First-principles data

formula; space group; system; method; remark; total magnetic moment per atom [μ_B/atom]; lab value
I₆VZr; P-31m; -; rev-vdW-DF2; -; 0.35; -
NbCr2MnO8; Cm; -; HSE06 hybrid DFT; -; 0.67; -
BiTeU; P4/nmm; +3% (001) biaxial strain; HSE06 hybrid DFT; -; 0.94; unstrained BiTeU (P4/nmm): saturation moment per atom = 0.7333 μB (single crystal, along c, 2 K, VSM magnetisation against field)
Al₂CoHf₂Ir₂Ni; P-4m2; uniaxial [100] strain of -2%; DFT (PBEsol); -; 0.12; -
Ir₇Ni; Fm-3m; -; WC; doubtful: the smearing may have much effect on the result; 0.21; -
CrTe₄Ti₂; C2/m; ↑↑↓; r2SCAN meta-GGA; -; 0.10; -
Co₅Ni₂Pd; R3m; at a pressure of 10 GPa; SOGGA; -; 1.21; -
La₂MgMnO₆; R-3; -; HLE17; -; 0.30; -
α′-CoFe; -; uniaxial [001] strain of +0.8%; PBEsol+SOC; -; 2.24; unstrained Fe0.5Co0.5 (Pm-3m): saturation moment per atom = 2.42 μB (magnetization)
FeMn₃Pt₄; I4/mmm; in the Ni₄Mn₃Fe lattice; DFT (PBEsol); -; 1.18; -
CoCuTi; I4mm; -; TPSS; -; 0.00; -
cubic Cl₃KMn; -; (111) plane strained biaxially by -3%, remaining dimensions unchanged; r2SCAN+rVV10; -; 0.00; -
rocksalt AsU; -; -; DFT-LDA; -; 0.91; -
Cr8InGa; P4/m; -; r2SCAN+SOC; -; 0.00; -
Ge₂MnNiY; I-4m2; -; DFT (PBEsol); -; 0.61; -
CrSiO3; Pmma; on the lattice of ZnSiO3; vdW-DF-C09; -; 0.80; -